Crystal & Symmetry & Case & Theory & Remark & Result & measured \\
\hline
NiCu$_{2}$Co & Cmmm & - & EAM (force field) & - & Voigt–Reuss–Hill shear modulus 68.14 GPa; Young's modulus (Voigt–Reuss–Hill average) 176.9 GPa; Voigt-Reuss-Hill Poisson ratio ν$_{VRH}$ 0.298; longitudinal wave velocity of the polycrystalline aggregate 5.154 km s⁻¹; v$_{t}$ (polycrystal) 2.763 km s⁻¹; Debye characteristic temperature from elastic data 408.4 K & - \\
β-mercuric sulfide & - & constrained to the CdS lattice & PBE & - & Voigt–Reuss–Hill shear modulus 14.07 GPa; Young's modulus (Voigt–Reuss–Hill average) 39.14 GPa; C$_{11}$ 69.15 GPa; C$_{12}$ 55.15 GPa; C$_{44}$ 22.38 GPa; Voigt-Reuss-Hill Poisson ratio ν$_{VRH}$ 0.391 & unstrained HgS (cubic, F-43m): C11 = 81.3 GPa; unstrained HgS (β, F-43m): C12 = 62.2 GPa (300 K), C44 = 26.4 GPa (300 K) \\
CdI2-type MgBr2 & P-3m1 & - & SevenNet-0+D3(BJ) (machine-learned potential) & - & Voigt–Reuss–Hill shear modulus 9.33 GPa; Young's modulus (Voigt–Reuss–Hill average) 23.65 GPa; C$_{11}$ 56.41 GPa; C$_{12}$ 18.45 GPa; C$_{13}$ 4.41 GPa; C$_{33}$ 16.94 GPa & - \\
rock-salt chromium mononitride & Fm-3m & - & PBE & not the ground state; doubtful & Voigt–Reuss–Hill shear modulus 112.1 GPa; Young's modulus (Voigt–Reuss–Hill average) 286.3 GPa; C$_{11}$ 396.1 GPa; C$_{12}$ 122.9 GPa; C$_{44}$ 98.19 GPa; Voigt-Reuss-Hill Poisson ratio ν$_{VRH}$ 0.277 & Young's modulus = 400 GPa (298 K); CrN (Fm-3m): C11 = 540 GPa (film, X-ray diffraction strain analysis of a polycrystalline coating), Poisson's ratio = 0.22 (film) \\
KLaSn2O6 & P4/mmm & - & MACE-MPA-0+D3(BJ) (machine-learned potential) & - & Voigt–Reuss–Hill shear modulus 85.72 GPa; Young's modulus (Voigt–Reuss–Hill average) 217.8 GPa; C$_{11}$ 289.4 GPa; C$_{12}$ 77.63 GPa; C$_{13}$ 98.18 GPa; C$_{33}$ 299.5 GPa & - \\
silicon dioxide & I4$_{1}$/amd & - & PBEsol & - & Voigt–Reuss–Hill shear modulus 155.8 GPa; Young's modulus (Voigt–Reuss–Hill average) 383.2 GPa; ΔE relative to P3221 125.1 meV atom⁻¹ & SiO2 (amorphous, fused silica): shear modulus = 31.4 GPa; SiO2 (amorphous, vitreous silica): Young's modulus = 72 GPa \\
WMo7 & P2/m & - & PET-OMat-S (machine-learned potential) & - & Voigt–Reuss–Hill shear modulus 115.0 GPa; Young's modulus (Voigt–Reuss–Hill average) 299.5 GPa & - \\
RuNi6Al & P4/mmm & - & SevenNet-0 (machine-learned potential) & - & Voigt–Reuss–Hill shear modulus 72.92 GPa; Young's modulus (Voigt–Reuss–Hill average) 196.8 GPa; C$_{11}$ 332.8 GPa; C$_{12}$ 129.8 GPa; C$_{13}$ 190.6 GPa; C$_{33}$ 278.2 GPa & - \\
SbIn & C2/m & - & PET-OMAD-S (machine-learned potential) & - & Voigt–Reuss–Hill shear modulus 10.61 GPa; Young's modulus (Voigt–Reuss–Hill average) 29.66 GPa; Voigt-Reuss-Hill Poisson ratio ν$_{VRH}$ 0.398; longitudinal wave velocity of the polycrystalline aggregate 2.891 km s⁻¹; v$_{t}$ (polycrystal) 1.189 km s⁻¹; Debye characteristic temperature from elastic data 134.9 K & SbIn (F-43m): longitudinal speed of sound = 3.66 km/s (298 K), transverse speed of sound = 1.91 km/s (293 K), Debye temperature = 200 K (calorimetric, limit at 0 K); SbIn (sphalerite, F-43m): Poisson's ratio = 0.27; SbIn (zincblende, F-43m): shear modulus = 24.2 GPa (isotropic polycrystal average), Young's modulus = 61.9 GPa (isotropic polycrystal average) \\
ordered Sn$_{0.1}$Si$_{0.9}$ & R3m & - & PET-MAD-S 1.6 (machine-learned potential) & - & Voigt–Reuss–Hill shear modulus 48.49 GPa; Young's modulus (Voigt–Reuss–Hill average) 121.0 GPa; C$_{11}$ 149.5 GPa; C$_{12}$ 48.07 GPa; C$_{13}$ 39.11 GPa; C$_{33}$ 169.2 GPa & - \\
Hf$_{2}$CaSrO$_{6}$ & Cmmm & - & r2SCAN+D3(BJ)-ATM & - & Voigt–Reuss–Hill shear modulus 106.2 GPa; Young's modulus (Voigt–Reuss–Hill average) 263.3 GPa; Voigt-Reuss-Hill Poisson ratio ν$_{VRH}$ 0.240; longitudinal wave velocity of the polycrystalline aggregate 6.534 km s⁻¹; v$_{t}$ (polycrystal) 3.823 km s⁻¹ & - \\
In4Sb3P & P-43m & - & PET-OMAD-S (machine-learned potential) & - & Voigt–Reuss–Hill shear modulus 19.69 GPa; Young's modulus (Voigt–Reuss–Hill average) 51.86 GPa; C$_{11}$ 64.35 GPa; C$_{12}$ 38.63 GPa; C$_{44}$ 26.21 GPa; Voigt-Reuss-Hill Poisson ratio ν$_{VRH}$ 0.317 & - \\
spinel manganese gallate & - & - & MACE-MPA-0+D3(BJ) (machine-learned potential) & - & Voigt–Reuss–Hill shear modulus 56.23 GPa; Young's modulus (Voigt–Reuss–Hill average) 151.9 GPa; Voigt-Reuss-Hill Poisson ratio ν$_{VRH}$ 0.350; longitudinal wave velocity of the polycrystalline aggregate 6.657 km s⁻¹; v$_{t}$ (polycrystal) 3.193 km s⁻¹; Debye characteristic temperature from elastic data 479.0 K & - \\
Hf$_{2}$PbBaO$_{6}$ & Pmm2 & - & MACE-MPA-0 (machine-learned potential) & - & Voigt–Reuss–Hill shear modulus 79.09 GPa; Young's modulus (Voigt–Reuss–Hill average) 202.4 GPa; Voigt-Reuss-Hill Poisson ratio ν$_{VRH}$ 0.279; longitudinal wave velocity of the polycrystalline aggregate 5.366 km s⁻¹; v$_{t}$ (polycrystal) 2.969 km s⁻¹; Debye characteristic temperature from elastic data 401.5 K & - \\
MnVSb2 & P-3m1 & - & PET-OMat-S (machine-learned potential) & - & Voigt–Reuss–Hill shear modulus 33.16 GPa; Young's modulus (Voigt–Reuss–Hill average) 85.31 GPa; C$_{11}$ 98.07 GPa; C$_{12}$ 69.78 GPa; C$_{13}$ 41.83 GPa; C$_{33}$ 99.57 GPa & - \\
SiC$_{7}$ & P-43m & - & LDA & - & Voigt–Reuss–Hill shear modulus 365.9 GPa; Young's modulus (Voigt–Reuss–Hill average) 821.1 GPa; C$_{11}$ 765.9 GPa; C$_{12}$ 160.0 GPa; C$_{44}$ 415.1 GPa & - \\
2H-SnS2 & P-3m1 & - & optB88-vdW & - & Voigt–Reuss–Hill shear modulus 22.54 GPa; Young's modulus (Voigt–Reuss–Hill average) 56.41 GPa; C$_{11}$ 116.1 GPa; C$_{12}$ 31.63 GPa; C$_{13}$ 19.65 GPa & - \\
Ag3NbO4 & C2/c & - & MACE-MPA-0 (machine-learned potential) & - & Voigt–Reuss–Hill shear modulus 9.52 GPa; Young's modulus (Voigt–Reuss–Hill average) 26.26 GPa; Voigt-Reuss-Hill Poisson ratio ν$_{VRH}$ 0.380; longitudinal wave velocity of the polycrystalline aggregate 2.866 km s⁻¹; v$_{t}$ (polycrystal) 1.263 km s⁻¹; Debye characteristic temperature from elastic data 166.0 K & - \\
Ti$_{2}$SnO$_{6}$ & C2 & - & PBEsol & - & Voigt–Reuss–Hill shear modulus 8.59 GPa; Young's modulus (Voigt–Reuss–Hill average) 17.72 GPa; Voigt-Reuss-Hill Poisson ratio ν$_{VRH}$ 0.032; longitudinal wave velocity of the polycrystalline aggregate 2.412 km s⁻¹; v$_{t}$ (polycrystal) 1.677 km s⁻¹ & - \\
Hf$_{2}$TiSi$_{6}$ & C222 & - & PET-OMAD-S (machine-learned potential) & - & Voigt–Reuss–Hill shear modulus 83.96 GPa; Young's modulus (Voigt–Reuss–Hill average) 208.6 GPa; Voigt-Reuss-Hill Poisson ratio ν$_{VRH}$ 0.242; longitudinal wave velocity of the polycrystalline aggregate 5.952 km s⁻¹; v$_{t}$ (polycrystal) 3.472 km s⁻¹; Debye characteristic temperature from elastic data 463.0 K & - \\
GaInPSb & R3m & - & PBE & doubtful & Voigt–Reuss–Hill shear modulus 28.81 GPa; Young's modulus (Voigt–Reuss–Hill average) 72.80 GPa; C$_{11}$ 94.58 GPa; C$_{12}$ 34.01 GPa; C$_{13}$ 24.72 GPa; C$_{33}$ 105.2 GPa & - \\
ordered Ta$_{0.5}$Nb$_{0.5}$N & Imm2 & - & SevenNet-l3i5 (machine-learned potential) & - & Voigt–Reuss–Hill shear modulus 152.2 GPa; Young's modulus (Voigt–Reuss–Hill average) 387.1 GPa; Voigt-Reuss-Hill Poisson ratio ν$_{VRH}$ 0.272; longitudinal wave velocity of the polycrystalline aggregate 6.527 km s⁻¹; v$_{t}$ (polycrystal) 3.656 km s⁻¹; Debye characteristic temperature from elastic data 544.7 K & - \\
MoTi & Pm-3m & - & PET-OMat-S (machine-learned potential) & - & Voigt–Reuss–Hill shear modulus 6.64 GPa; Young's modulus (Voigt–Reuss–Hill average) 19.66 GPa; C$_{11}$ 198.8 GPa; C$_{12}$ 152.4 GPa; C$_{44}$ 1.83 GPa; Voigt-Reuss-Hill Poisson ratio ν$_{VRH}$ 0.480 & - \\
Cs2PdBr3Cl & Amm2 & - & SevenNet-l3i5 (machine-learned potential) & - & Voigt–Reuss–Hill shear modulus 4.61 GPa; Young's modulus (Voigt–Reuss–Hill average) 11.86 GPa; Voigt-Reuss-Hill Poisson ratio ν$_{VRH}$ 0.288; longitudinal wave velocity of the polycrystalline aggregate 2.089 km s⁻¹; v$_{t}$ (polycrystal) 1.139 km s⁻¹; Debye characteristic temperature from elastic data 107.8 K & - \\
β-Sn3N4 & P63/m & - & SevenNet-l3i5 (machine-learned potential) & - & Voigt–Reuss–Hill shear modulus 36.03 GPa; Young's modulus (Voigt–Reuss–Hill average) 97.00 GPa; ΔE relative to Fd-3m 99.33 meV atom⁻¹; Voigt-Reuss-Hill Poisson ratio ν$_{VRH}$ 0.346; Vickers hardness (empirical model) 5.441 GPa; longitudinal wave velocity of the polycrystalline aggregate 5.216 km s⁻¹ & Sn3N4 (γ, spinel, Fd-3m): shear modulus = 64 GPa (nanoindentation), Vickers hardness = 11 GPa \\
lithium arsenide & P6$_{3}$/mmc & - & PBE & - & Voigt–Reuss–Hill shear modulus 30.17 GPa; Young's modulus (Voigt–Reuss–Hill average) 70.41 GPa; C$_{11}$ 87.92 GPa; C$_{12}$ 18.91 GPa; C$_{13}$ 3.15 GPa & - \\
AlGa$_{2}$ScO$_{6}$ & R3 & - & MACE-MPA-0 (machine-learned potential) & - & Voigt–Reuss–Hill shear modulus 86.70 GPa; Young's modulus (Voigt–Reuss–Hill average) 225.5 GPa; C$_{11}$ 343.0 GPa; C$_{12}$ 156.1 GPa; C$_{13}$ 107.8 GPa; C$_{33}$ 282.2 GPa & - \\
ordered Sn$_{0.5}$Si$_{0.5}$C & P6$_{3}$mc & - & SevenNet-l3i5 (machine-learned potential) & - & Voigt–Reuss–Hill shear modulus 90.72 GPa; Young's modulus (Voigt–Reuss–Hill average) 227.6 GPa; C$_{11}$ 278.6 GPa; C$_{12}$ 113.3 GPa; C$_{13}$ 65.05 GPa; C$_{33}$ 345.8 GPa & - \\
ScYN$_{2}$ & P4/mmm & - & RPBE & - & Voigt–Reuss–Hill shear modulus 129.4 GPa; Young's modulus (Voigt–Reuss–Hill average) 307.8 GPa; C$_{11}$ 342.3 GPa; C$_{12}$ 68.91 GPa; C$_{13}$ 85.87 GPa; C$_{33}$ 320.7 GPa & - \\
diphosphorus triselenide & R-3m & - & PBE+D3(BJ) & - & Voigt–Reuss–Hill shear modulus 33.43 GPa; Young's modulus (Voigt–Reuss–Hill average) 81.27 GPa; C$_{11}$ 140.9 GPa; C$_{12}$ 29.88 GPa; C$_{13}$ 23.44 GPa; C$_{33}$ 48.75 GPa & - \\
zinc zirconate & R3c & - & rigid-ion Morse (force field) & - & Voigt–Reuss–Hill shear modulus 98.89 GPa; Young's modulus (Voigt–Reuss–Hill average) 250.8 GPa; C$_{11}$ 308.9 GPa; C$_{12}$ 114.3 GPa; C$_{13}$ 123.3 GPa; C$_{33}$ 283.7 GPa & - \\
BeCd$_{3}$S$_{2}$Se$_{2}$ & Cmm2 & - & MACE-MPA-0+D3(BJ) (machine-learned potential) & - & Voigt–Reuss–Hill shear modulus 19.20 GPa; Young's modulus (Voigt–Reuss–Hill average) 51.94 GPa; Voigt-Reuss-Hill Poisson ratio ν$_{VRH}$ 0.353; longitudinal wave velocity of the polycrystalline aggregate 4.094 km s⁻¹; v$_{t}$ (polycrystal) 1.952 km s⁻¹; Debye characteristic temperature from elastic data 228.5 K & - \\